ordered PbZr₀.₅Ti₀.₅O₃ [#38]; PBE; volume per atom 14.2 Å3/atom
Sn₃Sb₂ [#224]; PBE; volume per atom 37.6 Å3/atom
ordered Ga₀.₅Al₀.₅Sb [#156]; r²SCAN+D4; volume per atom 28.9 Å3/atom
ordered W₀.₈₇₅Mo₀.₁₂₅ [#115], uniaxially strained by +2% along [110]; GFN1-xTB (tight binding); volume per atom 17.9 Å3/atom
ordered TlGaS₀.₂₅Se₁.₇₅ [#156], P = 2 GPa; PBE+D3(BJ); volume per atom 25.4 Å3/atom
NaMgSb [P4/nmm], -2.4% biaxial strain in the (001) plane; PBE; volume per atom 26.9 Å3/atom [measured: unstrained NaMgSb (P4/nmm): volume 27.57 Å³/atom (diffraction)]
AlB₅Sb₆ [#38]; PBE+D3(BJ); volume per atom 23.0 Å3/atom
MnP-type FeP [Pnma], +4.5% biaxial strain in the (001) plane; r2SCAN; volume per atom 12.1 Å3/atom [measured: unstrained FeP (Pnma): volume 11.80 Å³/atom (diffraction)]